First-principles data

Crystal, Space group, System, Theory, Remark, E_f [eV/atom], experiment
RhPdIn2, Pm-3m, -, mBEEF, doubtful: it includes the strain energy of another functional's geometry, -0.5, -
Mn3Al2B2, Cmmm, ferromagnetic, PBEsol, -, -0.5, -
ScGe2BiTe5, R3m, -, rev-vdW-DF2, -, -0.4, -
Ga2NP, Cm, -, LDA, -, -0.5, -
NiSe2, Pa-3, -, LDA, doubtful: it includes the strain energy of another functional's geometry, -0.2, "formation enthalpy -108.9 kJ/mol (298 K, quoted from Gmelin's Handbook of Inorganic Chemistry)"
B2 ScAs, -, -, WC, -, -0.9, "ScAs (Fm-3m): formation enthalpy -268 kJ/mol (298 K, thermochemical tables)"
CrTi2SiC4, P3m1, -, r2SCAN, -, -0.1, -
quadruple perovskite YCr4Cu3O12, -, -, rMS-RPBEl, doubtful: it includes the strain energy of another functional's geometry, -1.6, -